Simulation summary

In experiments on SrCoO2.5 (Ima2), the ordered moment is 3.12 μB (for Co, give or take 0.13, the larger of two, on the octahedral site, at 10 K, by neutron diffraction, on a powder). r2SCAN+U+rVV10 predicts that Sr2Co2O5 [Pmc2_1] has a max. atomic moment of 2.83 μ_B, a magnetic polarization J of 0.00 T and an energy gain of the FM state over the most stable alternative spin configuration of -172 meV per magnetic atom.

r2SCAN+U gives FeBrF2 [P4_2/mnm] a max. atomic moment of 3.94 μ_B, a magnetic polarization J of 0.00 T and an energy gain of the FM state over the most stable alternative spin configuration of -79 meV per magnetic atom.

Experimentally, Fe2TiAl (phase not stated) has a saturation moment per atom of 0.0275 μB (4.2 K). r²SCAN gives Fe2TiAl [P4/mmm] a max. atomic moment of 1.97 μ_B, a magnetic polarization J of 0.00 T, an absolute value of the spin polarization at EF of 0.0 % and an energy gain of the FM state over the most stable alternative spin configuration of -71 meV per magnetic atom.

r²SCAN predicts that SrTi2Ge2 [I4/mmm] has a max. atomic moment of 0.70 μ_B, a magnetic polarization J of 0.00 T, an absolute value of the spin polarization at EF of 0.0 % and an energy gain of the FM state over the most stable alternative spin configuration of -5 meV per magnetic atom.

r²SCAN predicts that Fe7Pt [Im-3m] has a max. atomic moment of 2.95 μ_B, a magnetic polarization J of 2.33 T, an absolute value of the spin polarization at EF of 24 % and an energy gain of the FM state over the most stable alternative spin configuration of 202 meV per magnetic atom.

r²SCAN gives RaMn2ThO6 [P4/mmm] a max. atomic moment of 3.35 μ_B, a magnetic polarization J of 0.75 T, an absolute value of the spin polarization at EF of 100 % and an energy gain of the FM state over the most stable alternative spin configuration of 9 meV per magnetic atom.

Experiment gives UFe4Al8 (I4/mmm) an ordered moment of 1.08 μB (single crystal, for Fe, 4.2 K, single-crystal neutron diffraction). r²SCAN gives UFe4Al8 [I4/mmm] a max. atomic moment of 2.22 μ_B, a magnetic polarization J of 0.13 T, an absolute value of the spin polarization at EF of 9 % and an energy gain of the FM state over the most stable alternative spin configuration of -28 meV per magnetic atom.

r2SCAN+U predicts that NiMnFe3VO8 [P-1] has a max. atomic moment of 3.72 μ_B, a magnetic polarization J of 0.16 T and an energy gain of the FM state over the most stable alternative spin configuration of -138 meV per magnetic atom.

r²SCAN gives PuMgNi4 [F-43m] a max. atomic moment of 4.62 μ_B, a magnetic polarization J of 0.56 T, an absolute value of the spin polarization at EF of 61 % and an energy gain of the FM state over the most stable alternative spin configuration of 4 meV per magnetic atom.

r²SCAN predicts that Li2Fe4GeAs3 [P4mm] has a max. atomic moment of 2.78 μ_B, a magnetic polarization J of 0.00 T, an absolute value of the spin polarization at EF of 0.0 % and an energy gain of the FM state over the most stable alternative spin configuration of -121 meV per magnetic atom.

r2SCAN+rVV10 predicts that Ca3Cr2O4Br2 [I4/mmm] has a max. atomic moment of 2.60 μ_B, a magnetic polarization J of 0.00 T and an energy gain of the FM state over the most stable alternative spin configuration of -377 meV per magnetic atom.

r²SCAN predicts that MnFeO3 [Cm] has a max. atomic moment of 3.58 μ_B, a magnetic polarization J of 0.06 T and an energy gain of the FM state over the most stable alternative spin configuration of -203 meV per magnetic atom.

r2SCAN+rVV10 predicts that Na4AgVCl8 [Cmmm] (remark: the magnetic order is undecided) has a max. atomic moment of 1.78 μ_B, a magnetic polarization J of 0.00 T and an energy gain of the FM state over the most stable alternative spin configuration of 0.0 meV per magnetic atom.

r²SCAN predicts that CoTiVS4 [Cm] has a max. atomic moment of 1.97 μ_B, a magnetic polarization J of 0.00 T, an absolute value of the spin polarization at EF of 0.0 % and an energy gain of the FM state over the most stable alternative spin configuration of -73 meV per magnetic atom.

GGA-PBE gives CdFe2F6 [C2/m] a max. atomic moment of 3.42 μ_B, a magnetic polarization J of 0.00 T and an energy gain of the FM state over the most stable alternative spin configuration of -7 meV per magnetic atom.

Experiment gives FeAsO4 (P21/c) an ordered moment of 4.01 μB (for Fe, 4.2 K, time-of-flight neutron powder diffraction). r²SCAN predicts that FeAsO4 [I4_1md] has a max. atomic moment of 3.83 μ_B, a magnetic polarization J of 0.00 T and an energy gain of the FM state over the most stable alternative spin configuration of -139 meV per magnetic atom.